| formula | space group | system | functional | remark | result | experimental value |
|---|---|---|---|---|---|---|
| Hf2GeB2 | P63/mmc | (10-12) surface | r²SCAN | - | E$_{surf}$ 2.30 J/m^2 | - |
| Sc4Mg2HfTaAs8 | Cmmm | - | r²SCAN | - | bulk elastic modulus 95 GPa | - |
| LuHfTaN$_{4}$ | P2$_{1}$/c, no. 14 | - | r²SCAN | - | theoretical energy gap 0.55 eV | - |
| InNdNi₄ | F-43m, cubic | - | r²SCAN | - | bulk elastic modulus 138 GPa | - |
| Ni2RhSi6 | Immm | interstitial H | GGA-PBEsol | - | binding energy for single-H insertion -1.28 eV; lattice volume expansion due to a single hydrogen interstitial 3.6 Å3; change in total magnetization of the cell upon insertion of one H atom 0.00 μ_B | - |
| Ni$_{6}$TiO$_{8}$ | Cmcm, no. 63 | - | HSE | - | theoretical energy gap 4.24 eV | - |
| Ba$_{4}$Zn$_{2}$O(001) | P4/nmm, no. 129 | - | r²SCAN | on the BaO side of (001), N next to Ba, H to Ba and O | energy barrier for NH$_{3}$ dissociation from the molecularly adsorbed state (r²SCAN) 0.18 eV; TS energy for NH$_{3}$ bond scission calculated with the r2SCAN meta-GGA -0.36 eV | - |
| MgGaAlO$_{4}$(001) | Imma, no. 74 | - | r²SCAN | - | E$_{surf}$ 1.42 J/m^2 | - |
| Rb$_{3}$DySc$_{2}$O$_{6}$(0001) | P6$_{3}$/mcm, no. 193 | - | HSE06, as a correction to r²SCAN | 4f levels left out | HSE06 ionization potential of the most stable surface 1.73 eV; electron affinity χ calculated with HSE06 -3.40 eV | - |
| BiSbO2S | P21/m | - | r²SCAN+D4 | - | volume 21.1 Å³ per atom | - |
| Ca$_{3}$Pd$_{15}$Bi$_{2}$ | P6$_{3}$/mmc, no. 194 | H at an interstitial site | BEEF-vdW | - | binding energy for single-H insertion 0.50 eV; lattice volume expansion due to a single hydrogen interstitial 2.8 Å3; change in total magnetization of the cell upon insertion of one H atom 0.00 μ_B | - |
| Ni$_{4}$Si | I4/m, no. 87 | - | r²SCAN, from the Fermi surface | - | average plasma frequency 4.49 eV | - |
| Li$_{2}$FeO$_{2}$ | P4$_{2}$/nmc, no. 137 | - | r²SCAN+U | - | volume 9.9 Å³ per atom | - |
| KAg | Pm-3m | - | r²SCAN+rVV10 | - | formation energy per atom 0.20 eV/atom | - |
| Li$_{2}$Y$_{14}$SnSi$_{15}$ | Pmm2, no. 25 | - | r²SCAN | - | volume 21.7 Å³ per atom | - |
| Hg$_{2}$Ti$_{3}$Ta$_{2}$O$_{13}$ | C2/c, no. 15 | - | r²SCAN+U | - | formation energy per atom -2.67 eV/atom | - |
| BaHf$_{12}$Se$_{8}$ | P4/mmm, no. 123 | - | r²SCAN | - | bulk elastic modulus 54 GPa | - |
| Lu$_{3}$ScAl$_{8}$ | R3m, no. 160 | - | r²SCAN | - | charge-current spin polarization P$_{j}$ (majority spin positive) 0.00 %; minimum plasma energy ħω_p over all directions 3.99 eV; intraband plasma frequency maximised over crystal directions 4.13 eV; ρλ product 14.8 10⁻¹⁶ Ω m²; resistivity times electron mean free path along the axis where the product is smallest 14.5 10⁻¹⁶ Ω m²; (ρλ)_max (worst axis) 15.5 10⁻¹⁶ Ω m² | - |
| Zr$_{3}$WReOsSi$_{3}$(011) | Pm, no. 6 | - | r²SCAN | - | E$_{surf}$ 2.72 J/m^2 | - |
| Lu7ScHf6N14 | R-3 | - | GGA-PBEsol | - | resistivity of a square wire of width 8 nm at 300 K 27.4 micro-ohm cm | - |
| Hf$_{2}$NbOs$_{4}$Ga | P4/mmm, no. 123 | - | r²SCAN | - | magnetization M 0.00 μB/atom | - |
| In$_{4}$Nb$_{7}$Mo$_{5}$O$_{24}$ | Cm, no. 8 | - | r²SCAN | the magnetic order is undecided | maximum atomic magnetic moment μ$_{max}$ 0.50 μ_B; spontaneous magnetization 0.02 T; magnetic energy difference ΔE = E$_{other}$ − E$_{FM}$ (lowest-energy other order) -3 meV per magnetic atom | - |
| BiNbO$_{4}$ | P$\bar{1}$, no. 2 | - | HSE | - | theoretical smallest direct gap 3.83 eV; theoretical E$_{g}$ (with SOC) 3.66 eV | optical gap 3.36 eV (at an unstated temperature, by diffuse reflectance, on a polycrystal) |
| Bi$_{4}$Nb$_{10}$TcTeO$_{36}$ | P1, no. 1 | - | r²SCAN | - | theoretical energy gap 1.61 eV | - |
| Ru$_{2}$ZrGe | Fm$\bar{3}$m, no. 225 | - | r²SCAN+rVV10 | - | volume 15.1 Å³ per atom | - |
| V$_{3}$Mo$_{2}$Re$_{4}$N$_{8}$ | Pmn2$_{1}$, no. 31 | - | r²SCAN | - | formation energy per atom -0.64 eV/atom | - |
| CsTaS$_{3}$ | Cmc2$_{1}$, no. 36 | - | DD-r²SCANH with spin-orbit coupling | - | offset of the lowest direct gap above the band gap computed with DD-r²SCANH 0.00 eV | - |
| Sc$_{3}$Ni$_{7}$B$_{2}$(021) | Cmmm, no. 65 | no spin | r²SCAN | - | E$_{vac}$ − E$_{F}$ 3.85 eV | - |
| Rh$_{12}$Pt$_{2}$As$_{7}$ | R$\bar{3}$, no. 148 | - | r²SCAN | - | G-modulus 80 GPa; elastic modulus (E) 212 GPa | - |
| Sc12Co2IrSnSi2 | Immm | - | r²SCAN | - | theoretical smallest direct gap 0.15 eV | - |
| YAl$_{4}$C$_{3}$N | C2/m, no. 12 | - | r²SCAN | - | crystal density 3.77 g/cc; E$_{coh}$ 5.76 eV/atom | - |
| Ni$_{23}$RuO$_{24}$ | C2/m, no. 12 | - | r²SCAN+U | - | bulk elastic modulus 214 GPa | - |